ordered Ga₀.₂₅Al₀.₇₅As (space group Amm2) by r²SCAN+D3(BJ)-ATM → volume per atom 23 A^3/atom
ordered Zr₀.₅Hf₀.₅N (space group Pmmn), uniaxial [010] strain of -0.75% by GGA-PBE → volume per atom 12 A^3/atom
10H-ZnS (space group P6₃mc), uniaxial [0001] strain of +1.5% by DFT-LDA → volume per atom 19 A^3/atom [experimental value: unstrained ZnS (10-layer polytype, P63mc): volume 19.76 Å³/atom (diffraction)]
cubic BaZrO3 (space group Pm-3m), at 3 GPa by GGA-PBE → volume per atom 15 A^3/atom [experimental value: BaZrO3 (Pm-3m) at ambient pressure: volume 14.73 Å³/atom (diffraction)]
Ge4SSeTe2 (space group C2/m), at 1 GPa by DFT-LDA → volume per atom 22 A^3/atom
TiCoCuAl (space group Pmmm) by GGA-PBEsol → volume per atom 13 A^3/atom
La₂RuMnO₆ (space group Fm-3m) by DFT-LDA → volume per atom 11 A^3/atom
Fe₃Ni₄Hg (space group Pmmm), biaxially strained by +0.8% in the (001) plane by PET-OMat-S (machine-learned potential) → volume per atom 12 A^3/atom
Mn (space group Im-3m) by GGA-PBE (remark: not the ground state) → volume per atom 11 A^3/atom [experimental value: Mn (I-43m): volume 12.20 Å³/atom (diffraction)]
Ag6AsPO8 (space group P23), at 16 GPa by MACE-MPA-0 (machine-learned potential) → volume per atom 13 A^3/atom
CoPdGe₂ (space group Pmn2₁), uniaxial [100] strain of -1.5% by rSCAN → volume per atom 14 A^3/atom
ordered Ga₀.₇₅Al₀.₂₅N (space group Amm2), 1.5 GPa by GGA-PBEsol → volume per atom 11 A^3/atom
K2MgH4 (space group I4/mmm), +3.6% biaxial strain in the (001) plane by PBE+D3(BJ) → volume per atom 16 A^3/atom [experimental value: unstrained K2MgH4 (I4/mmm): volume 15.82 Å³/atom (diffraction)]
BaMnO₃ (space group P6₃mc) by MACE-MPA-0 (machine-learned potential) → volume per atom 15 A^3/atom [experimental value: BaMnO3 (P63/mmc): volume 13.54 Å³/atom (diffraction)]
Sn7Si (space group P3m1) by r²SCAN → volume per atom 33 A^3/atom
pyrite-type SnO2 (space group Pa-3), at 8 GPa by rigid-ion Morse (force field) → volume per atom 11 A^3/atom [experimental value: SnO2 (P42/mnm) at ambient pressure: volume 11.91 Å³/atom (diffraction)]